Q: What does r²SCAN give for Li2ZnGe (space group P6_3/mmc, No. 194)?
A: The unit cell dimension a is 4.256 Å and the c is 8.252 Å.

Q: What does r²SCAN give for wurtzite GaN with 8.33% In on the cation sublattice (film orientation (0001), -2% biaxial strain, Ga44In4N48 simulation cell, one quasi-random structure) (remark: not checked against measurements)?
A: The a-axis length is 3.150 Å and the lattice parameter c is 5.281 Å.

Task: estimate the DFT-LDA result for polar orthorhombic (Pca21) Hf0.5Zr0.5O2 with Er on 6.25% of the cation sites and compensating vacancies on 1.56% of the O sites (stress-free, one quasi-random Hf15Zr15Er2O63 cell) (remark: not checked against measurements).
Answer: a-axis length 5.206 Å, lattice constant b 5.011 Å and lattice parameter c 5.040 Å

Task: estimate the r²SCAN result for polar orthorhombic (Pca21) HfO2 with uncompensated vacancies on 3.12% of the O sites ((111) film at 0% biaxial strain, Hf32O62 cell) (remark: not checked against measurements).
Answer: a-axis length 5.243 Å, lattice constant b 5.028 Å and lattice parameter c 5.041 Å

Q: What does r2SCAN+rVV10 give for zinc blende Al0.75Sc0.25N with Ga on 25% of the cation sites (stress-free, one quasi-random Al24Sc12Ga12N48 cell)?
A: The a-axis length is 4.521 Å.

Q: What does GGA-PBEsol give for TiO2 in the anatase structure with Ti-site substitution of 2 Ce per 8 f.u. (one quasirandom arrangement, vanishing stress tensor, sp. gr. P-1, ideal anatase crystal axes labeled so that a ≤ b) (remark: not checked against measurements; the anatase cell is partly reconstructed)?
A: The unit-cell dimension a is 3.722 Å, the lattice parameter b is 3.838 Å, the c is 10.595 Å, the cell volume divided by the number of formula units is 37.18 Å³ and the maximum deviation of the cell angles from 90° is 10.3 °.

Task: estimate the GGA-PBEsol result for layered hexagonal (held flat) GaN with Mg on 6.25% of the cation sites and compensating vacancies on 2.08% of the N sites (stress-free, one quasi-random Ga45Mg3N47 cell) (remark: not checked against measurements).
Answer: a-axis length 3.339 Å and lattice parameter c 4.645 Å

Task: estimate the r²SCAN result for ZrCuSiAs (space group P4/nmm, No. 129).
Answer: unit cell dimension a 3.650 Å and c 9.706 Å
In experiments on it, a = 3.674, c = 9.571 Å.

Task: estimate the RPBE result for ZrP (space group Fm-3m, No. 225).
Answer: unit cell dimension a 5.3193 Å
When it is measured, a = 5.27 Å (NaCl type).

Task: estimate the GGA-PBEsol result for a superlattice of alternating rutile TiO2 and SiO2 layers in the (101) orientation (alternating slabs of 1 and 3 cation planes, no applied stress, P21, directions indexed on the ideal rutile cell) (remark: not checked against measurements).
Answer: unit-cell dimension a 4.267 Å, lattice parameter b 4.286 Å, c 2.774 Å, cell volume divided by the number of formula units 25.36 Å³ and maximum deviation of the cell angles from 90° 0.6 °

Task: estimate the r2SCAN+rVV10 result for (Be + Sb)-doped rutile TiO2 (8-f.u. cell, Ti sites substituted with 1 Be and 2 Sb) (most stable configuration found, cell and ions fully relaxed, P1 symmetry, ideal rutile axes (a ≤ b)) (remark: not checked against measurements; the rutile cell is partly reconstructed).
Answer: unit-cell dimension a 4.596 Å, lattice parameter b 4.702 Å, c 2.959 Å, cell volume divided by the number of formula units 31.97 Å³ and maximum deviation of the cell angles from 90° 0.5 °

Q: What does GGA-PBEsol give for polar orthorhombic (Pca21) Hf0.5Zr0.5O2 ((101) film at +1% biaxial strain, one quasi-random Hf16Zr16O64 cell) (remark: not checked against measurements)?
A: The a-axis length is 5.244 Å, the lattice constant b is 5.085 Å and the lattice parameter c is 5.060 Å.

Q: What does r2SCAN+rVV10 give for wurtzite GaN with Hf on 6.25% of the cation sites and compensating vacancies on 2.08% of the cation sites (stress-free, one quasi-random Ga44Hf3N48 cell) (remark: not checked against measurements)?
A: The a-axis length is 3.205 Å and the lattice parameter c is 5.188 Å.

Task: estimate the DFT-LDA result for a (001) superlattice of anatase TiO2 and SiO2 (3 and 1 cation planes in turn, stress-free, space group C2, the ideal anatase cell's axes a ≤ b) (remark: not checked against measurements).
Answer: unit-cell dimension a 3.581 Å, lattice parameter b 3.581 Å, c 9.630 Å, cell volume divided by the number of formula units 30.79 Å³ and maximum deviation of the cell angles from 90° 3.1 °

Q: What does r²SCAN give for boron-doped zinc blende AlN, 8.33 at.% on the cation sublattice (fully relaxed Al44B4N48 supercell, one special quasi-random structure) (remark: not checked against measurements)?
A: The a-axis length is 4.311 Å.

Task: estimate the r²SCAN result for L12 NbRu3.
Answer: unit cell dimension a 3.872 Å

Task: estimate the r2SCAN+rVV10 result for wurtzite Al0.75Sc0.25N with Gd on 12.5% of the cation sites (stress-free, one quasi-random Al30Sc12Gd6N48 cell) (remark: not checked against measurements).
Answer: a-axis length 3.323 Å and lattice parameter c 5.058 Å

Q: What does HSE give for polar orthorhombic (Pca21) Hf0.5Zr0.5O2 with Gd on 6.25% of the cation sites, Ce on 3.12% of the cation sites and compensating vacancies on 1.56% of the O sites (stress-free, one quasi-random Zr15Hf14Gd2CeO63 cell) (remark: not checked against measurements)?
A: The a-axis length is 5.279 Å, the lattice constant b is 5.081 Å and the lattice parameter c is 5.117 Å.

Task: estimate the HSE result for wurtzite AlN with Li on 2.08% of the cation sites and Si on 4.17% of the cation sites (stress-free, one quasi-random Al45Si2LiN48 cell) (remark: not checked against measurements).
Answer: a-axis length 3.101 Å and lattice parameter c 4.960 Å

Q: What does GGA-PBEsol give for L12 VRh3?
A: The unit cell dimension a is 3.7554 Å.
In experiments on it, a = 3.795 Å (L1_2).

Q: What does r²SCAN give for Ta4N5 (space group I4/m)?
A: The unit cell dimension a is 6.864 Å and the c is 4.267 Å.
When Ta4N5 (I4/m) is measured, a = 6.835, c = 4.272 Å.

Q: What does r²SCAN give for ferroelectric Pca21-phase ZrO2 with uncompensated V_O (3.12% of O sites) ((001)-oriented layer strained +2% along both in-plane axes, Zr32O62 cell) (remark: not checked against measurements)?
A: The a-axis length is 5.388 Å, the lattice constant b is 5.175 Å and the lattice parameter c is 5.021 Å.

Q: What does r2SCAN+rVV10 give for polar Pca2₁ ZrO2 with cation-site fractions of 12.5% Gd and 12.5% Ta (fully relaxed Zr24Gd4Ta4O64 supercell, one special quasi-random structure) (remark: not checked against measurements)?
A: The a-axis length is 5.288 Å, the lattice constant b is 5.087 Å and the lattice parameter c is 5.110 Å.

Q: What does r²SCAN give for strontium-doped zinc blende ZnO, 25 at.% on the cation sublattice (fully relaxed Zn36Sr12O48 supercell, one special quasi-random structure) (remark: not checked against measurements)?
A: The a-axis length is 4.762 Å.

Q: What does DFT-LDA give for perovskite SrTiO3 with 3 Sr replaced by Ba in a supercell of 4 formula units (lowest arrangement found, (110) film at +2% biaxial strain, space group Pm, pseudocubic axes a ≤ b) (remark: not checked against measurements; for one orientation of the dopants)?
A: The unit-cell dimension a is 3.944 Å, the lattice parameter b is 3.944 Å, the c is 4.003 Å, the cell volume divided by the number of formula units is 62.25 Å³, the avg. ∠M–X–M (X = anion linking MX₆ octahedra) is 172.4 ° and the maximum deviation of the cell angles from 90° is 1.7 °.

Q: What does GGA-PBEsol give for rs-AlN with 25 cation% Zn and 8.33 cation% W (fully relaxed Al32Zn12W4N48 supercell, one special quasi-random structure) (remark: not checked against measurements)?
A: The a-axis length is 4.152 Å.

Task: estimate the RPBE result for W (space group Im-3m, No. 229) (with an isotropic external pressure maintained at 4 GPa).
Answer: unit cell dimension a 3.182 Å
Measurements on W (Im-3m) at ambient pressure find a = 3.16 Å (powder, Debye-Scherrer X-ray diffraction).

Task: estimate the HSE result for wurtzite AlN with 8.33% Be and 8.33% Hf on the cation sublattice (fully relaxed Al40Be4Hf4N48 supercell, one special quasi-random structure) (remark: not checked against measurements).
Answer: a-axis length 3.135 Å and lattice parameter c 4.939 Å

Q: What does r2SCAN+rVV10 give for TiO2 anatase ((101) film, -1% epitaxial strain, C2/m phase, ideal anatase axes) (remark: not checked against measurements)?
A: The unit-cell dimension a is 3.797 Å, the lattice parameter b is 3.737 Å, the c is 9.474 Å, the cell volume divided by the number of formula units is 33.61 Å³ and the maximum deviation of the cell angles from 90° is 1.0 °.

Q: What does r2SCAN+rVV10 give for rock salt Al0.75Sc0.25N with Be on 18.8% of the cation sites and compensating vacancies on 6.25% of the N sites (stress-free, one quasi-random Al27Sc12Be9N45 cell) (remark: not checked against measurements)?
A: The a-axis length is 4.172 Å.

Q: What does r²SCAN give for ScPtGa (space group Pnma) (axes b < a < c)?
A: The unit cell dimension a is 6.366 Å, the lattice parameter b is 4.336 Å and the c is 7.506 Å.
When it is measured, a = 6.308, b = 4.334, c = 7.514 Å (Guinier powder XRD, on the paper's own axes).

Q: What does DFT-LDA give for Pca2₁ ZrO2 with 3.12% Sr on cation sites, compensated by vacancies on 1.56% of O sites (film orientation (001), +3% biaxial strain, Zr31SrO63 simulation cell, one quasi-random structure) (remark: not checked against measurements)?
A: The a-axis length is 5.379 Å, the lattice constant b is 5.172 Å and the lattice parameter c is 4.958 Å.